compound; symmetry; case; experiment; functional; remark; result
La₂SeF₂Cl₂; No. 166; uniaxial strain ε = -2.4% along [11̄00]; -; PET-MAD-S 1.6+D3(BJ) (machine-learned potential); -; cell volume per atom 22 Å^3/atom
TiAl3-type TaPd₃; -; uniaxial strain ε = +3.6% along [100]; -; EAM (force field); -; lowest Γ-point phonon frequency excluding acoustic modes (imaginary reported as negative) 83.91 cm⁻¹
CsSrCO₃F; No. 187; -; -; SCAN+rVV10; -; cell volume per atom 17 Å^3/atom
Zn₂STe; No. 156; uniaxial strain ε = +2% along [112̄0]; unstrained ZnS0.5Te0.5 (alloy): band gap 2.36 eV; HSE06; -; calculated band gap Eg 1.3 eV
CsNO3; Pmmn; -1% biaxial strain in the (100) plane; -; r²SCAN; -; "longest center-to-vertex distance in the N coordination polyhedron 1.256 Å; strain perpendicular to the (100) plane 0.726 %"
NaCu2VSe4; P-42m; -; -; r2SCANh; -; calculated minimum direct energy gap 1.747 eV
Zn₃Al₂S₅Se; No. 146; -; -; PBEsol; -; θD^el 333.9 K
Sc₄BiSb₃Se₄; No. 107; -; -; N12; -; formation enthalpy -1.0 eV/atom
hexagonal-diamond germanium; -; uniaxial strain ε = +1% along [11̄00]; unstrained Ge (Fd-3m): volume 22.64 Å³/atom (298 K, diffraction); LDA; -; cell volume per atom 23 Å^3/atom
Mg₂NiN₂; No. 12; +3% equibiaxial strain in (001), other strain components zero; -; PBEsol+DMFT; -; "highest long-lived on-site d-electron moment in the paramagnetic (PM) phase 0.061 Bohr magnetons; instantaneous d-shell moment (maximum over sites) 1.058 Bohr magnetons; effective mass enhancement 1.270"
MgPbS2; C2/m; -; -; r²SCAN; -; calculated band gap Eg 1.5 eV
SrCoGa; No. 129; -; -; PBEsol; without LO-TO splitting; top zone-centre optical mode 261 cm⁻¹
MoAu3Zn2; P4/mmm; -; -; PBEsol; -; lowest Γ-point phonon frequency excluding acoustic modes (imaginary reported as negative) 47.75 cm⁻¹
GaAl₂PBi₂; No. 156; keeping the GaAl₂PSb₂ lattice; -; MVS; -; density of states within about 0.2 eV of the Fermi energy 0.030 states/eV per atom
ZnVF₆; No. 149; -; -; r²SCAN; "doubtful: the run may have ended in a false, metastable or unconverged electronic or spin state; without LO-TO splitting"; top zone-centre optical mode 634 cm⁻¹
Al₃BNP₃; No. 8; at 6 gigapascals; -; r²SCAN; -; lowest Γ-point phonon frequency excluding acoustic modes (imaginary reported as negative) 109.9 cm⁻¹
LaLuCu₂O₂Se₂; No. 99; -; -; r2SCANh; -; calculated band gap Eg 2.2 eV
SrPtSO₆; No. 149; -; -; r2SCAN+D3(BJ)-ATM; doubtful; effective mass of electrons 4.24 m₀
HfCrSi2C4; P3m1; -; -; PBEsol+DMFT; -; "highest long-lived on-site d-electron moment in the paramagnetic (PM) phase 1.569 Bohr magnetons; instantaneous d-shell moment (maximum over sites) 2.321 Bohr magnetons"
Cu₂In₂STe₂Se; No. 1; -; -; PBEsol; -; "Hill-averaged shear modulus GH 22.45 GPa; Hill-averaged Young's modulus 59.75 GPa; highest Gamma-point phonon wavenumber of the calculated cell 293.5 cm⁻¹; energy of mixing ΔE_mix (reference states: Cu₂In₂SSe₃ and Cu₂In₂STe₃, both in space group C2) 2.379 meV per atom; polycrystalline Poisson's ratio ν (Hill average) 0.331; polycrystalline longitudinal sound velocity 3.903 km s⁻¹"
Zn₃TeS₂; No. 24; -; -; optB88-vdW; -; cell volume per atom 21 Å^3/atom
MgAu₂F₈; No. 12; -; -; HSE06+D3(BJ); -; calculated minimum direct energy gap 3.983 eV
In₂TlAl₂Sb₅; No. 44; at 6 gigapascals; -; r²SCAN; -; "longest center-to-vertex distance in the Sb coordination polyhedron 2.774 Å; volumetric strain -9.746 %"
Fr₂PdPtH₄; No. 38; -; -; PBEsol; -; formation enthalpy -0.3 eV/atom